First-principles data

We ran hybrid DFT (HSE06) on wurtzite zinc sulphide and found that its formation energy from the elements is -0.97 eV per atom. Measurements on ZnS (F-43m) find a formation enthalpy of -206 kJ/mol (298 K, thermochemical tables).